Simulation summary

At the LDA level, Bi1 Na1 Rb2 (P63/mmc) (lattice parameters set to K2NaBi values) shows a bulk modulus of 21 GPa.
At the MACE-MPA-0 (machine-learned potential) level, Al8 As3 Sb5 (R3m) (ordered, space group R3m, 25% unlike pairs) shows a volume of 27 Å³/atom.
According to r²SCAN, Ge1 Te3 Tl1 (P-31m) has a density of states within about 0.2 eV of the Fermi level of 0.365 states/eV per atom.
According to M06-2X, Pt1 S6 Zr2 (P-31m) ((0001) biaxial strain, ε = +2%) has a calculated smallest direct gap of 4.423 eV and a median energy of the optical transitions of 7.695 eV.
According to r2SCAN+D3(BJ), C10H5F5Fe (P21/m) has a volume of 11 Å³/atom. In experiments on it, the volume is 10.81 Å³/atom (100 K, diffraction).
According to r²SCAN, As3 B1 In4 Sb2 (Cm) ((001) biaxial strain, ε = +1%) has an energy relative to the unstrained cell of 1.671 meV/atom and a mean in-plane stress, positive in tension of 1.015 GPa.
At the SevenNet-0 (machine-learned potential) level, Be1 Mg1 Mn4 Se6 (P3m1) shows an elastic constant C44 of 14.04 GPa, a Poisson's ratio (Hill average) of 0.357, a longitudinal speed of sound in a polycrystal of 4.151 km/s, a transverse speed of sound in a polycrystal of 1.959 km/s and an elastic Debye temperature of 225.1 K.
According to GGA-PBEsol, Y2C3N6 (C2/m) (-1.2% biaxial strain in the (001) plane) (remark: doubtful) has a hole mass (harmonic mean over directions) of 1.454 m_e.
At the MS0 level, Cd1 Cl6 Sn1 (R-3) shows a median energy of the optical transitions of 8.495 eV.
According to r²SCAN, Au1 O8 Rb1 S2 (P-1) has a formation energy of -1.4 eV/atom.
At the PBEsol+DMFT level, Mn1 Na1 O2 (P2/c) (uniaxial [001] strain of -1.5%) shows a calculated band gap of 2.1 eV.
At the HSE level, Cu4 Pd1 Pt1 Zn6 (I4/mmm) shows a density of states within about 0.4 eV of the Fermi level of 0.253 states/eV per atom.
According to GGA-PBEsol, Zn2SiO4-V (Imma) (-1.5% biaxial strain in the (001) plane) has an energy relative to the unstrained cell of 4.202 meV/atom and a mean in-plane stress, positive in tension of -4.531 GPa.
At the r²SCAN level, Ge1 In1 Ti2 (P4/mmm) shows a density of 6.798 g/cm³, a mean distance to the nearest neighbour of 2.790 Å, a lattice constant a of 2.937 Å, a lattice constant c of 8.021 Å and a mean distance from the Ge site to its 12 nearest neighbours of 2.806 Å.
According to MACE-MPA-0 (machine-learned potential), Al1 Cu3 Pt4 (I4/mmm) ((001) biaxial strain, ε = -1%) has an energy relative to the unstrained cell of 1.288 meV/atom and a mean in-plane stress, positive in tension of -1.520 GPa.
At the GGA-PBEsol level, Au3 Mg2 Ni1 Zn10 (Cm) shows a formation energy of -0.2 eV/atom.
According to revM06, Cd1 Cl6 K4 (R-3c) ((0001) biaxial strain, ε = -1.5%) has a calculated smallest direct gap of 7.091 eV.
At the GGA-PBEsol level, Cu2Al5 (R-3m) shows a density of states within about 0.2 eV of the Fermi level of 0.339 states/eV per atom.
At the GGA-PBEsol level, Al1 Ca2 Ga3 Zn4 (C222) shows a formation energy of -0.3 eV/atom.
At the BEEF-vdW level, Ge1 Nb1 O4 (Cmmm) (+2% (001) biaxial strain, out-of-plane dimension fixed) shows a calculated band gap of 0.0 eV.
At the r²SCAN level, stannite Cu2HgSnSe4 (I-42m) (+2.4% (001) biaxial strain, out-of-plane dimension fixed) shows a reflectance at 589 nm of 27.79 %, a refractive index at 589 nm of 2.712, an extinction coefficient at 589 nm of 1.116, a refractive index at 193 nm of 2.078 and an extinction coefficient at 193 nm of 1.734.
At the r²SCAN level, Rh1 V2 (I4/mmm) shows a volume of 13 Å³/atom.
At the GW (G₀W₀@LDA) level, Al1 Cu1 F4 (P-43m) (P = 2 GPa) shows a calculated band gap of 4.1 eV.
At the GGA-PBEsol level, Co1 Cu1 (P-3m1) (P = 10 GPa) shows a lattice constant a of 2.441 Å, a lattice constant c of 12.05 Å, a density of 9.817 g/cm³, a mean distance to the nearest neighbour of 2.417 Å, a shortest distance from Co to its first shell of neighbours of 2.394 Å and a longest distance from Co to its first shell of neighbours of 2.479 Å.